Computed values

formula & symmetry & case & theory & remark & result & observed \\
\hline
4H-stannic sulfide & - & +4.5% biaxial strain in the (0001) plane, other dimensions held & DD-RSH-CAM & - & calculated smallest direct gap 2.160 eV & unstrained SnS2 (CdI2 type, P-3m1): smallest direct gap 2.88 eV (single crystal, forbidden direct transitions, optical absorption) \\
wurtzite indium monoarsenide & - & +1% uniaxial strain along [11-20] & r2SCAN+D3(BJ)-ATM+SOC & doubtful: the gap is so narrow that the bands may be crossed or inverted & calculated smallest direct gap 0.082 eV & InAs (wurtzite, P63mc): band gap 0.44 eV (nanostructure, 300 K, polarized photocurrent spectroscopy) \\
B1 yttrium(III) nitride & - & +3.6% shear strain between [001] and [110] & rVV10 & - & energy relative to the unstrained cell 7.410 meV/atom; shear stress 4.411 GPa & - \\
CuAgB2S4 & I-4 & - & LDA (VWN) & - & hole mass (harmonic mean over directions) 0.760 m_e & - \\
CsRbH4N2 & Pm & - & optPBE-vdW & - & volume 17.1 Å³/atom & - \\
HfZr2TiN4 & P-6m2 & - & PET-MAD-S 1.6 (machine-learned potential) & - & shear modulus (Hill average) 174.2 GPa; Young's modulus (Hill average) 418.9 GPa; elastic constant C11 478.8 GPa; elastic constant C12 104.9 GPa; elastic constant C13 99.38 GPa; elastic constant C33 551.6 GPa & - \\
K2CaTa2O7 & I4/mmm & - & r2SCAN meta-GGA & - & volume 14.1 Å³/atom & - \\
HgIn$_{4}$Sb$_{4}$S & R3m & - & HSE06 hybrid DFT & - & volume 33.5 Å³/atom & - \\
ScAgO$_{2}$ & P6$_{3}$/mmc & +0.5% biaxial strain in the (0001) plane & DFT (PBEsol) & - & mean electron effective mass 0.59 m_e & - \\
sodium tin tribromide & Cmc2$_{1}$ & +1.5% biaxial strain in the (010) plane & r2SCAN+rVV10 & - & calculated band gap 2.52 eV & - \\
SiGe7 & I-42m & - & r2SCAN meta-GGA & - & volume 22.4 Å³/atom & - \\
CdMg$_{2}$Se$_{3}$ & Immm & - & SG4 & doubtful & static dielectric constant 22.0 & - \\
Cu$_{2}$AlGaO$_{4}$ & P$\bar{6}$m2 & 2 + 2 superlattice & r2SCAN meta-GGA & - & mean lattice thermal conductivity at 300 K 33.41 W/(m K); lattice thermal conductivity across the c axis at 300 K 29.76 W/(m K); lattice thermal conductivity along the c axis at 300 K 40.69 W/(m K); mean lattice thermal conductivity at 300 K with a single isotope of each element 33.97 W/(m K) & - \\
NbGa3 & I4/mmm & -0.8% uniaxial strain along [001] & PET-OMat-S (machine-learned potential) & - & volume 16.0 Å³/atom & unstrained NbGa3 (I4/mmm): volume 15.65 Å³/atom (293 K, diffraction) \\
As$_{3}$O$_{4}$I & P4/mmm & - & MACE-MPA-0 (machine-learned potential) & without LO-TO splitting & highest zone-center phonon frequency 495 cm-1 & - \\
CdZr$_{2}$N & R$\bar{3}$m & - & HISS & - & density of states within about 0.2 eV of the Fermi level 0.321 states/eV per atom; mean Fermi velocity 5.596 10⁵ m/s & - \\
W$_{3}$Nb & Ama2 & - & DFT (PBEsol) & - & shear modulus (Hill average) 103.8 GPa; Young's modulus (Hill average) 277.2 GPa; Poisson's ratio (Hill average) 0.335; longitudinal speed of sound in a polycrystal 5.058 km/s; transverse speed of sound in a polycrystal 2.519 km/s; elastic Debye temperature 331.5 K & - \\
La$_{3}$YO$_{8}$ & Cm & - & MACE-MPA-0 (machine-learned potential) & - & lowest optical phonon at the zone centre (negative if imaginary) 95.95 cm⁻¹ & - \\
Na2AcYTeS3 & Pm & - & r2SCAN meta-GGA & - & mean electron effective mass 0.57 m_e & - \\
As$_{5}$AlN$_{3}$P$_{3}$ & P3m1 & - & HSE06 hybrid DFT & - & formation energy 0.45 eV/atom & - \\
K$_{2}$MgZnF$_{6}$ & Fm$\bar{3}$m & - & DFT (PBEsol) & - & formation energy -2.93 eV/atom & - \\
gallium(III) phosphate & I$\bar{4}$ & +1% uniaxial strain along [110] & HSE06 hybrid DFT & - & lattice constant c 7.423 Å; density 2.931 g/cm³; mean distance to the nearest neighbour 1.575 Å; shortest distance from Ga to its first shell of neighbours 1.819 Å; longest distance from Ga to its first shell of neighbours 1.819 Å; mean transverse strain -0.161 % & unstrained GaPO4 (trigonal (quartz form), P3121): density 3.54 g/cm³ (X-ray density) \\
RbBiSTe & R3m & - & DFT (PBEsol) & - & density 5.788 g/cm³; mean distance to the nearest neighbour 3.035 Å; lattice constant a 4.318 Å; lattice constant c 24.20 Å; mean distance from the Rb site to its 6 nearest neighbours 3.458 Å & - \\
SnZrBr$_{6}$ & R$\bar{3}$ & - & HSEsol & - & mean electron effective mass 0.51 m_e & - \\
MgSnS$_{2}$ & P3m1 & - & BEEF-vdW & - & bulk modulus 42 GPa & - \\
VPtTe$_{4}$ & P$\bar{3}$m1 & - & r2SCAN+SOC & - & net magnetic moment 0.29 μB/atom & - \\
wurtzite indium monophosphide & P6$_{3}$mc & - & DFT (PBEsol) & - & lowest optical phonon at the zone centre (negative if imaginary) 52.16 cm⁻¹; mean lattice thermal conductivity at 300 K 59.87 W/(m K); lattice thermal conductivity across the c axis at 300 K 60.30 W/(m K); lattice thermal conductivity along the c axis at 300 K 59.01 W/(m K); mean lattice thermal conductivity at 300 K with a single isotope of each element 60.35 W/(m K) & InP (F-43m): thermal conductivity 68 W/(m K) (300 K, handbook value); InP (phase not stated): thermal conductivity 0.68 W/(cm K) (polycrystal, 298 K, n-type, n = 6.3e16 cm-3 at 77 K); InP (zincblende, F-43m): thermal conductivity 68 W/(m K) (298 K) \\
ScRu$_{2}$P$_{2}$ & I4/mmm & - & HSE06 hybrid DFT & - & density of states within about 0.2 eV of the Fermi level 0.281 states/eV per atom; shear modulus (Hill average) 112.9 GPa; Young's modulus (Hill average) 287.4 GPa; elastic constant C11 367.9 GPa; elastic constant C12 149.5 GPa; elastic constant C13 126.2 GPa & - \\
MgTaNi$_{2}$ & P4/mmm & - & DFT-LDA & - & density of states within about 0.2 eV of the Fermi level 0.580 states/eV per atom; mean Fermi velocity 3.834 10⁵ m/s & - \\
ordered In$_{0.5}$Ga$_{0.5}$As & P4/nmm & - & PET-OMAD-S (machine-learned potential) & - & highest zone-centre vibration of the computed cell 197.4 cm⁻¹ & - \\
Ca$_{2}$PdInN & P4/mmm & - & mBEEF & - & volume 20.4 Å³/atom & - \\
ordered Ge$_{0.25}$Si$_{0.75}$ & P2/m & - & DFT (PBEsol) & - & calculated band gap 0.35 eV & - \\